| Crystal | Symmetry | Case | Method | Remark | Result | measured |
|---|---|---|---|---|---|---|
| GaTeSiAs | - | ultrathin sheet, double layer, interlayer rotation 180°, Te at the As top site | HSE12 | - | calculated minimum direct band gap 1.676 eV | - |
| monoclinic W4BC | P2/c | superlattice period 1 + 1 | HSE06 | - | density of states within about 0.4 eV of the Fermi energy 0.343 states/eV per atom | - |
| tetragonal Pt2IrMn | P4/mmm | - | PET-OMat-S (machine-learned potential) | not the ground state | incompressibility 202 GPa | - |
| monoclinic PNBrCl | Cm | superlattice period 2 + 2 | MS1 | doubtful: it includes the strain energy of another functional's geometry | ΔE_f -0.53 eV per atom | - |
| rhombohedral PtIr3Eu2 | R-3m | - | LDA (VWN) | - | magnetization M 2.17 μ_B/atom | - |
| rock-salt cadmium monoxide | - | - | MS0 | - | calculated band-gap energy 0.00 eV | optical gap = 2.1 eV (mostly optical gaps, may exceed electronic gap) |
| Y2CuAgO4 | P-3m1 | 2 + 2 superlattice | PBEsol | - | average volume per atom 15.6 A^3/atom | - |
| tetragonal IrRh3 | I4/mmm | - | r2SCAN | - | ΔE_f -0.02 eV per atom | - |
| hexagonal VTi5 | P-62m | - | LDA | doubtful: it includes the strain energy of another functional's geometry | ΔE_f 0.11 eV per atom | - |
| tetragonal Ni2Cu2Co | I4mm | - | MACE-MPA-0 (machine-learned potential) | - | average volume per atom 11.4 A^3/atom | - |
| Pb2CdSnSe4 | P2/m | - | MACE-MPA-0 (machine-learned potential) | - | G_H 18.84 GPa; Young's modulus (Voigt–Reuss–Hill average) 49.78 GPa; ν (Hill average) 0.321; polycrystalline longitudinal sound velocity 3.153 km/s; polycrystalline shear wave velocity 1.619 km/s; θ_D from the mean sound velocity 178.3 K | - |
| hexagonal Co2Cr2SiGe | P-6m2 | superlattice period 1 + 1 | LAK | doubtful: it includes the strain energy of another functional's geometry | ΔE_f 0.08 eV per atom | - |
| hexagonal CrVTi10 | P-62m | superlattice period 1 + 1 | r2SCAN | - | calculated band-gap energy 0.00 eV | - |
| trigonal Sn2Hf2S2Se5Te | P3m1 | superlattice period 2 + 2 | r2SCAN-L | doubtful: it includes the strain energy of another functional's geometry | ΔE_f -0.92 eV per atom | - |
| orthorhombic NiFeMn2 | Cmmm | - | RPA@PBEsol | doubtful: it includes the strain energy of another functional's geometry | ΔE_f 0.10 eV per atom | - |
| cubic AlTe (aluminium monotelluride) | Fm-3m | - | r2SCAN+D3(BJ) | - | calculated band-gap energy 0.00 eV | - |
| orthorhombic YSi3 | Cmcm | - | AM05 | - | density of states within about 0.4 eV of the Fermi energy 0.347 states/eV per atom | - |
| trigonal SnTeSe | P3m1 | superlattice period 3 + 3 | r2SCAN+D3(BJ) | - | density of states within about 0.4 eV of the Fermi energy 0.243 states/eV per atom | - |
| cubic AlLu3O | Pm-3m | - | PBEsol | - | average volume per atom 18.9 A^3/atom | - |
| trigonal LuGdO3 | P-3m1 | superlattice period 2 + 2 | r2SCAN | - | average volume per atom 13.5 A^3/atom | - |
| CrFeSi2 | Fm-3m | - | rSCAN | doubtful: it includes the strain energy of another functional's geometry | ΔE_f 0.00 eV per atom | - |
| Be4IrAl | F-43m | - | PBEsol | doubtful | average high-frequency dielectric constant 17.54; mean long-wavelength refractive index 4.188 | - |
| HgAs2 | P63/mmc | - | HSE06 | - | calculated band-gap energy 0.00 eV | - |
| orthorhombic Ir6FeCr | Pmma | superlattice period 2 + 2 | SCAN | not the ground state | calculated band-gap energy 0.00 eV | - |
| orthorhombic InNi2La | Pmma | - | PBEsol | - | density of states within about 0.4 eV of the Fermi energy 0.644 states/eV per atom | - |
| trigonal Ni2MgSrSi2 | P-3m1 | - | LAK | - | density of states within about 0.4 eV of the Fermi energy 0.435 states/eV per atom | - |
| PbAt2 | - | ultrathin sheet, bilayer, one layer rotated by 180°, At directly above At | LDA | - | ionization potential 5.96 eV | - |
| orthorhombic SnIr4Zr2Si | Amm2 | superlattice period 1 + 1 | PET-OMAD-S (machine-learned potential) | - | θ_D from the mean sound velocity 251.0 K | - |
| monoclinic ScLuNAs | P2_1/m | superlattice period 2 + 2 | PBEsol | - | average volume per atom 16.0 A^3/atom | - |
| cubic antiperovskite Sr3SiO | - | - | PBEsol0 | - | average volume per atom 24.7 A^3/atom | Sr3SiO (Pnma): volume = 25.54 Å³/atom (diffraction) |
| Ti4AlGaO2 | P-6m2 | 1 + 1 superlattice | PBEsol | - | ΔE_f -1.57 eV per atom | - |
| VWB4 | Pmmm | 1 + 1 superlattice | PBEsol | - | ΔE_f -0.48 eV per atom | - |